Bi3SbTe6, 2D sheet by DFT-PBE → E_vac − E_VBM 5.18 eV
SbVC2 (space group P63mc) by DFT-PBE → electronic density of states near the Fermi level (within about 0.2 eV) 0.590 states/eV per atom
Zr2TaTiSi4 (space group Pm), +3% uniaxial strain along [100], other dimensions held by PET-OMat-S (machine-learned potential) → elastic strain energy 13.05 meV per atom, longitudinal stress in uniaxial tension (+) or compression (−) 8.095 GPa
LiSr3TaO6 (space group R-3c) by r2SCAN+D3(BJ) → bulk modulus B_0 105 GPa
ordered Zr0.5Hf0.5O2 (space group Pnc2) by DFT-PBEsol → frequency of the lowest Γ-point optical mode (negative values denote imaginary frequencies) 112.5 1/cm, ⟨ε_∞⟩ 4.942, static refractive index n(0) averaged over directions 2.223
CoCu (space group Cmmm) by DFT (LDA) → electronic density of states near the Fermi level (within about 0.2 eV) 0.989 states/eV per atom, average v_F 3.334 10⁵ m/s, spin polarisation of the electronic states near the Fermi level -67.73 %, max. atomic spin moment m_s 1.630 μB
ZrAgZnC2 (space group I-4m2), -2.4% biaxial strain in the (001) plane, other dimensions held by DFT-PBEsol → electronic density of states near the Fermi level (within about 0.2 eV) 0.413 states/eV per atom, elastic strain energy 17.88 meV per atom, ⟨σ_∥⟩ (tension positive) -6.768 GPa
PtNiGeSi (space group Pmc21), -0.5% biaxial strain in the (001) plane by DFT-PBEsol → largest Si–ligand distance in the first coordination shell 2.475 Å, perpendicular strain ε_⊥ along the (001) normal 0.483 %
GeSi11 (space group Cm) by GFN1-xTB (tight binding) (remark: without LO-TO splitting) → highest Γ-point phonon frequency 442 1/cm
ordered Cd0.5Zn0.5Se0.5S0.5 (space group I212121) by DFT-HSE06 → calculated band-gap energy 2.09 eV [experiment: Cd0.5Zn0.5Se0.5S0.5 (wurtzite, P63mc): band gap = 2.45 eV (film, 300 K, optical transmission)]
L10 VIr (space group P4/mmm), +1.5% biaxial strain in the (001) plane by revPBE (remark: without LO-TO splitting) → highest Γ-point phonon frequency 219 1/cm
TaTiSi2 (space group Cmmm) by DFT-r2SCAN → calculated density 7.814 g/cm^3, average nearest-neighbor distance 2.571 Å, lattice constant a 3.561 Å, unit-cell parameter b 4.530 Å, lattice parameter c 7.508 Å, average nearest-neighbor distance at the 12-coordinate Ta site 2.824 Å
SrNi3Sn4O12 (space group Im-3) by PBE+U → net spin moment 0.30 μ_B/atom
LuCoSi3 (space group Cmmm) by DFT-PBE → average volume per atom 15.9 Å3/atom
ordered In0.75Al0.25N (space group Pm) by DFT-PBE → calculated band-gap energy 0.42 eV
La4Mn3CoSi4 (space group Pmm2) by DFT-PBEsol → electronic density of states near the Fermi level (within about 0.4 eV) 0.912 states/eV per atom, spin polarisation of the electronic states near the Fermi level -38.11 %, max. atomic spin moment m_s 1.772 μB
WMo2N3 (space group P-6m2), -3% uniaxial strain along [0001] by SevenNet-l3i5 (machine-learned potential) → average volume per atom 10.2 Å3/atom
Cu2HgTiTe4 (space group I-42m) by DFT-r2SCAN → ΔH_f -0.32 eV atom⁻¹
Mg2Pt (space group P6222), +1% biaxial strain in the (10-10) plane by DFT-PBEsol → electronic density of states near the Fermi level (within about 0.4 eV) 0.354 states/eV per atom, elastic strain energy 1.810 meV per atom, ⟨σ_∥⟩ (tension positive) 1.552 GPa
ordered Mg0.5Zn0.5Se (space group P3m1) by LAK → conduction-band effective mass 0.18 m0
Pb2FeTaO6 (space group P4/mmm) by DFT-PBEsol (remark: not the ground state) → lattice constant a 3.952 Å, lattice parameter c 8.053 Å, calculated density 9.865 g/cm^3, average nearest-neighbor distance 2.109 Å
FeO4 (space group C2/c) by rev-vdW-DF2 (remark: doubtful) → hole eff. mass (directional harmonic avg.) 2.920 m0
YGe2TaO6 (space group P4/mmm), at 12 GPa by DFT-PBE → average volume per atom 13.4 Å3/atom
Hf2Si (space group R-3m) by DFT-PBE → frequency of the lowest Γ-point optical mode (negative values denote imaginary frequencies) 131.3 1/cm